ZnMg₂PbSeTe₃ (space group Amm2, No. 38) was studied in DFT-PBEsol (remark: without LO-TO splitting), where its highest phonon wavenumber at q = 0 (without LO–TO splitting) equals 225 cm^-1.
As measured, ZnO (P63mc) has a highest zone-centre phonon of 552 cm⁻¹ (the silent B1 mode, at 10 K, by inelastic neutron scattering, on a single crystal). Within DFT-PBEsol, B1 ZnO (-0.5% uniaxial strain along [001]) (remark: without LO-TO splitting) is found to have a highest phonon wavenumber at q = 0 (without LO–TO splitting) of 254 cm^-1.
Within HSE06+D3(BJ), AsOF (space group Pna21) (+1% uniaxial strain along [001]) (remark: without LO-TO splitting) is found to have a highest phonon wavenumber at q = 0 (without LO–TO splitting) of 836 cm^-1.
Cu2GeSiAs4 (space group I-42m) was studied in DFT (r2SCAN) (remark: without LO-TO splitting), where its highest phonon wavenumber at q = 0 (without LO–TO splitting) equals 409 cm^-1.